1. ZnV$_{2}$O$_{4}$ (I4$_{1}$/amd), uniaxial strain ε = +2.4% along [110]: GGA-PBE theoretical band gap 0.0 eV
2. K$_{2}$Te (Fm-3m), P = 4 GPa: LDA V/N 35 A^3/atom; vs measured: K2Te (Fm-3m) at ambient pressure: volume 45.15 Å³/atom (diffraction)
3. Eu$_{2}$V$_{2}$O$_{5}$ (Ima2): PBE+U heat of formation -2.8 eV per atom
4. MgO$_{2}$ (R-3m), +5.4% [1-100]/[0001] shear strain: GGA-PBEsol total energy per atom referenced to zero strain 5.190 meV atom⁻¹, shear stress 3.110 GPa
5. Sn$_{6}$C$_{5}$Ge (P3m1): SevenNet-0 (machine-learned potential) V/N 18 A^3/atom
6. SnRuSr₂O₆ (I4/m, no. 87), [100] axis strained uniaxially by +2.4%: MACE-MPA-0 (machine-learned potential) (remark: not the ground state) total energy per atom referenced to zero strain 3.432 meV atom⁻¹, uniaxial stress (+ tensile, − compressive) 3.475 GPa
7. ZnSnO2 (Imma): PBE+D3(BJ) (remark: without LO-TO splitting) highest-frequency Γ mode without LO–TO splitting 541 cm^-1
8. Ta$_{2}$O$_{5}$ (Cmmm), uniaxial strain ε = +1% along [010]: CHGNet 0.3.0 (machine-learned potential) (remark: without LO-TO splitting) highest-frequency Γ mode without LO–TO splitting 817 cm^-1
9. NaLuTi$_{2}$O$_{6}$ (Amm2), P = 5 GPa: AM05 theoretical band gap 2.4 eV
10. Mg2PdZn (P4/mmm): GGA-PBE DOS near E$_{F}$ (about ±0.2 eV) 0.310 states/eV per atom
11. stishovite (SiO$_{2}$), P = 2 GPa: PBE+D3 one-third of the trace of the high-frequency dielectric tensor 3.439; vs measured: SiO2 (phase not stated) at ambient pressure: electronic permittivity 2.3 (square of refractive index)
12. GaAlSb$_{2}$ (P3m1), -1.5% isotropic strain within the (11-20) plane: GGA-PBE V/N 30 A^3/atom
13. HfSnS$_{4}$ (Imma): SCAN conduction-band effective mass 0.24 m_0
14. Ti$_{3}$AlC$_{2}$ (P6$_{3}$/mmc), uniaxial strain ε = +1.5% along [0001]: GGA-PBE DOS near E$_{F}$ (about ±0.4 eV) 0.340 states/eV per atom, total energy per atom referenced to zero strain 2.074 meV atom⁻¹, uniaxial stress (+ tensile, − compressive) 3.985 GPa
15. SnSi$_{3}$O$_{8}$ (C2/m), +1.5% [100]/[010] shear strain: GGA-PBE mean distance to the closest neighbouring atom 1.814 angstrom, shortest Si nearest-neighbour distance 1.765 angstrom, distance from Si to its farthest first-shell neighbor 1.907 angstrom
16. YAlGa2N4 (I-4), +1.6% uniaxial strain along [001]: GGA-PBEsol V/N 13 A^3/atom
17. GaAlBN$_{3}$ (P3m1), P = 12 GPa: HSE06 theoretical lowest direct band-gap energy E$_{dir}$ 5.102 eV
18. MgHgSe$_{2}$ (Pm), +0.5% isotropic strain within the (001) plane: GGA-PBEsol a-axis lattice constant 6.027 angstrom, b 4.321 angstrom, lattice constant c 12.74 angstrom, theoretical density 5.749 g/cc, mean distance to the closest neighbouring atom 2.596 angstrom, shortest Mg nearest-neighbour distance 2.572 angstrom
19. TiRu$_{2}$Cu (P4/mmm): optB86b-vdW theoretical band gap 0.0 eV
20. Au$_{2}$CdInSn (P-6m2): GGA-PBEsol heat of formation -0.2 eV per atom
21. Zr$_{2}$CoNiSi$_{4}$ (Pm), +0.75% isotropic strain within the (001) plane: GGA-PBEsol distance from Ni to its farthest first-shell neighbor 2.635 angstrom, relative change in the (001) interplanar spacing -0.584 %
22. Sr$_{2}$TiPbO$_{6}$ (P4/mmm): GGA-PBEsol V/N 13 A^3/atom
23. MgZnO2 (P-4m2): GGA-PBEsol a-axis lattice constant 3.252 angstrom, lattice constant c 4.482 angstrom, theoretical density 4.264 g/cc, mean distance to the closest neighbouring atom 1.971 angstrom, shortest O nearest-neighbour distance 1.967 angstrom, distance from O to its farthest first-shell neighbor 1.982 angstrom
24. W (Im-3m): SevenNet-l3i5 (machine-learned potential) longitudinal wave velocity of the polycrystalline aggregate 4.847 km/s, v$_{t}$ (polycrystal) 2.192 km/s, Debye temperature (elastic) 290.8 K; vs measured: longitudinal speed of sound 5.18 km/s (ultrasonic), transverse speed of sound 2.89 km/s (ultrasonic), Debye temperature 310 K (3-layer polytype, calorimetric, fitted where Cm = half of 3R)